Zr2Co (I4/mmm)
functional: PBEsol
volume per atom: 18 Å³/atom
expt.: Zr2Co (I4/mcm): volume 18.62 Å³/atom (diffraction)

triclinic Lu3InO4F4 (No. 1)
functional: r²SCAN
density ρ: 8.199 g/cm^3
⟨dNN⟩: 2.183 Å
lattice parameter along the a axis: 5.391 Å
cell parameter along the b axis: 5.408 Å
cell parameter along the c axis: 5.490 Å
In–neighbour distance averaged over the 7 closest atoms: 2.231 Å

RbMgSbI6 (P312), at 4 GPa
functional: r²SCAN
volumetric change: -18.76 %

cubic Ca6Pb2NF (No. 225)
functional: PBEsol+D3(BJ)+SOC
calculated Eg: 0.0 eV

zinc blende CdTe
functional: mBEEF
volume per atom: 35 Å³/atom
expt.: volume 34.01 Å³/atom (diffraction)

tetragonal HfThCl8 (No. 119)
functional: r²SCAN+D3(BJ)-ATM
lowest q = 0 optical phonon frequency ν_opt (minus sign if imaginary): 27.56 cm⁻¹
mean clamped-ion dielectric constant: 3.873
polarization-averaged long-wavelength refractive index: 1.968
refractive index difference ne − no: -0.124

rhombohedral Y2InN (No. 166)
functional: HSE06
remark: doubtful: it includes the strain energy of another functional's geometry
E_form: -1.1 eV atom⁻¹

monoclinic Li2CrOCl5 (No. 8)
functional: PBEsol
volume per atom: 22 Å³/atom

tetragonal CaZnIn5 (No. 123)
functional: WC
density of states N(E) averaged over approximately EF ± 0.2 eV: 0.409 states/eV per atom

orthorhombic K3AuO2 (No. 72)
functional: PBEsol
E_form: -1.0 eV atom⁻¹

rhombohedral TiHfN2 (No. 166)
functional: PBEsol
electrical resistivity at 300 K: 17 μΩ cm

Sc4InAl (P-6m2)
functional: TM
calculated Eg: 0.0 eV

triclinic SnSi5C6 (No. 1)
functional: PBEsol
E_form: 0.4 eV atom⁻¹

CsNbO3 (P4mm)
functional: RPA@r²SCAN
E_form: -2.6 eV atom⁻¹

orthorhombic Mg2Ga2PN (No. 74)
functional: HSE06
volume per atom: 17 Å³/atom

monoclinic Th3Te3H3IBr2 (No. 8)
functional: SevenNet-0+D3(BJ) (machine-learned potential)
E_form: -1.3 eV atom⁻¹

tetragonal Hf2WNi (No. 123), using the Ti2WNi cell parameters
functional: HSEsol
remark: without LO-TO splitting
highest Γ-point phonon frequency: 228 cm⁻¹

hexagonal CaAg3Si2 (No. 191), using the CaAg3Ga2 cell parameters
functional: PBEsol
⟨dNN⟩: 2.768 Å
avg. NN distance at the Si site (6 neighbors): 2.673 Å

hexagonal HfNi6Al (No. 187)
functional: r²SCAN+rVV10
E_form: -0.4 eV atom⁻¹

trigonal W2MoGeC4 (No. 156)
functional: HSE03
calculated Eg: 0.0 eV

Ti3Ir2NiAl3 (P-62m)
functional: r²SCAN
E_form: -0.9 eV atom⁻¹

Ca2LaNbO6 (R3), +2% biaxial strain in the (0001) plane, other dimensions held
functional: HSE06
calculated Eg: 5.3 eV

orthorhombic Pb3SnSe4 (No. 65)
functional: M05-2X
calculated Eg: 2.4 eV

tetragonal Mn3Co4Ge (No. 139), (100)-plane biaxial strain: +1.6%
functional: PBEsol
volume per atom: 11 Å³/atom